Simulation summary

Q: What does r²SCAN give for the Ag-Au-Sn compound Ag2AuSn4 (R-3m, No. 166) (under 2.5 GPa)?
A: The volume is 23.3 Å³ per atom.

In the lab, Rb2O (Fm-3m) shows a volume of 25.52 Å³/atom (diffraction).
Task: estimate the WC result for antifluorite Rb2O.
Answer: volume 25.0 Å³ per atom

Task: estimate the GGA-PBEsol result for the lead tin titanium oxide Pb3SnTi2O9 (P4/mmm, No. 123) (under 1.5 GPa).
Answer: volume 12.5 Å³ per atom

Q: What does GGA-PBEsol give for the lithium gallium chloride LiGaCl4 (I-4, No. 82) (under 2 GPa)?
A: The volume is 22.4 Å³ per atom.

Q: What does r2SCAN+SOC give for the La-Zn-Ga compound LaZn4Ga2 (Cmmm, No. 65) (under 5 GPa)?
A: The volume is 17.0 Å³ per atom.

Q: What does GGA-PBEsol give for the Zr-Ti-Ta compound ZrTi2Ta6 (C2/m, No. 12)?
A: The volume is 17.8 Å³ per atom.

As measured, unstrained Ba2Nb5O9 (P4/mmm) has a volume of 13.29 Å³/atom (diffraction).
Q: What does r2SCAN+SOC give for the barium niobium oxide Ba2Nb5O9 (P4/mmm, No. 123) (biaxial ε_∥ = +1%, (001) plane)?
A: The volume is 13.6 Å³ per atom.

Task: estimate the Stillinger-Weber (force field) result for Hg3 S1 Se5 Zn3 (P3m1, No. 156).
Answer: volume 24.8 Å³ per atom